DFT results

| Crystal | Space group | System | Theory | Remark | Result | experiment |
|---|---|---|---|---|---|---|
| WC-type NbN(11-20) surface | P-6m2 | thickness t = 10.2 Å | r²SCAN | - | work function Φ 4.13 eV | NbN (phase not stated): work function = 3.92 eV |
| tetradymite-type Sb<sub>2</sub>SeTe<sub>2</sub> | - | free-standing 2D crystal, 1 layer thick | HSE06 | - | ionization energy 5.11 eV | - |
| ordered Ge<sub>0.5</sub>Si<sub>0.5</sub>O<sub>2</sub> | P-42<sub>1</sub>m | neutral O monovacancy (next to 2 Ge and 1 Si), simulation box of 24 atoms | PBE | - | mean radial displacement of the defect's first coordination shell (positive outward) -0.172 angstrom; maximum change in position of a host atom 0.623 angstrom | - |
| Pd<sub>2</sub>Si | Fm-3m | Ag-on-Pd substitution, 1 out of 16 | r²SCAN | - | a-axis length 5.710 angstrom; average bond length at the dopant site (4 nearest neighbors) 2.539 angstrom; ΔV<sub>atom</sub>/V<sub>atom</sub> 1.061 % | - |
| 2H-SnS<sub>2</sub> | P-3m1 | - | PBE+D3(BJ) | - | volume per atom 22.5 Å³/atom | - |
| ordered Ge<sub>0.1</sub>Si<sub>0.9</sub> | I-4m2 | neutral Ge monovacancy, Ge-rich environment, 50 atoms per supercell | MACE-MPA-0 (machine-learned potential) | - | ΔE<sub>f</sub> 2.47 eV | - |
| ordered Sn<sub>0.375</sub>Si<sub>0.125</sub>Ge<sub>0.5</sub> | P3m1 | In-on-Si substitution, 1 out of 4 | PBE | doubtful: it includes the strain energy of another functional's geometry | energy of substitution -0.12 eV | - |
| Cs<sub>2</sub>RbSn<sub>3</sub>I<sub>9</sub> | P-3m1 | - | PET-OMAD-S (machine-learned potential) | doubtful: the cell and its end members may not have kept one structure | excess enthalpy over a mechanical mixture of Pm-3m CsSnI<sub>3</sub> and Pm-3m RbSnI<sub>3</sub> -0.574 meV atom⁻¹ | - |
| Mg<sub>4</sub>AlSb | R-3m | neutral Mg monovacancy (10-fold site), 24-atom supercell, referenced to the pure elements | BLYP | doubtful | ΔE<sub>f</sub> 0.73 eV | - |
| HgTe(10-10) surface | P3<sub>2</sub>21 | thickness t = 15.1 Å | PBE+rVV10L | - | electron affinity 4.34 eV | HgTe (F-43m): electron affinity = 5.5 eV |
| InGaPAs(11-20) surface | R3m | thickness t = 6.2 Å | PBE | - | γ<sub>surf</sub> 0.51 J/m² | - |
| Si3GeSn2 | I-4m2 | (100) surface, 8.3 Å film, hydrogen-capped | HSEsol | - | ionization energy 4.91 eV | - |
| MoSeTe | P-6m2 | neutral native Mo interstitial, 24-atom supercell, referenced to the pure elements | PET-OMat-S (machine-learned potential) | doubtful: it includes the strain energy of another functional's geometry | ΔE<sub>f</sub> 2.82 eV | - |
| Ti2WMoSi4 | Pmm2 | Hf substituting for Ti (next to 6 Si, 2 Ti and 4 W), 1 in 8 | PBEsol | - | density of states within about 0.4 eV of the Fermi energy 0.452 states/eV per atom | - |
| ZrCuSiAs(100) surface | P4/nmm | thickness t = 7.3 Å | r²SCAN | doubtful: it includes the strain energy of another functional's geometry | γ<sub>surf</sub> 1.72 J/m² | - |
| NaCl-type NaH(001) surface | - | thickness t = 16.8 Å | PBE | - | ionization energy 4.20 eV | - |
| CsTiBr<sub>3</sub> | P6<sub>3</sub>/mmc | - | PBEsol | - | total magnetic moment per atom 0.28 Bohr magnetons per atom | - |
| HfSiC<sub>2</sub> | P3m1 | - | PET-MAD-S 1.6+D3(BJ) (machine-learned potential) | without LO-TO splitting | maximum zone-center phonon frequency (no LO-TO splitting) 874 cm⁻¹ | - |
| Mg<sub>2</sub>PdZn(110) surface | P4/mmm | thickness t = 4.5 Å | PET-OMAD-S (machine-learned potential) | - | γ<sub>surf</sub> 0.99 J/m² | - |
| BiSbI<sub>6</sub> | P312 | - | r2SCAN+D3(BJ) | - | electron effective mass 0.40 m0 | - |
| Fe<sub>2</sub>CoPd(110) surface | P4/mmm | thickness t = 7.8 Å | BLYP | doubtful | spin polarization near the Fermi level -57.49 % | - |
| wurtzite BN | - | - | r²SCAN | - | average high-frequency dielectric constant 4.461; isotropically averaged refractive index n(λ → ∞) 2.112; refractive index difference n<sub>e</sub> − n<sub>o</sub> 0.037 | BN (hexagonal layered (hBN), P63/mmc): size of the birefringence = 0.9 (single crystal, at 250 nm, optically negative, imaging spectroscopic ellipsometry); BN (phase not stated): electronic permittivity = 4.5 (optical dielectric constant), refractive index = 2.1 (long-wavelength electronic limit) |
| YIn<sub>3</sub>N<sub>4</sub> | Pm-3m | neutral Y monovacancy, 32-atom supercell, referenced to the pure elements | LDA | - | ΔE<sub>f</sub> 9.89 eV | - |
| rock-salt NaBr(110) surface | Fm-3m | thickness t = 10.6 Å | HSE06 | - | ionization energy 6.80 eV | - |